First-principles data

[SevenNet-l3i5+D3(BJ) (machine-learned potential)] LaNbO4 (I41/a): volume per atom = 14.2 Å3/atom; vs experiment: LaNbO4 (C2/c): volume 13.85 Å³/atom (diffraction)
[LDA] CSi₇ (Pmm2): volume per atom = 16.9 Å3/atom
[SevenNet-l3i5 (machine-learned potential)] Ag₂POF₅ (Imm2): volume per atom = 17.1 Å3/atom
[PBEsol] Ag₃CuSi₂Se₆ (P1): volume per atom = 22.9 Å3/atom
[PBEsol] NaRb2TlI6 (R-3): volume per atom = 42.1 Å3/atom
[r²SCAN50] CrAuS₂ (R-3m): volume per atom = 19.4 Å3/atom; vs experiment: CrAuS2 (R3m): volume 18.78 Å³/atom (diffraction)
[N12] NiV₅ (Cmmm), at 6 GPa: volume per atom = 12.1 Å3/atom
[vdW-DF3-opt2] Zn₄S₃Te (R3m): volume per atom = 21.6 Å3/atom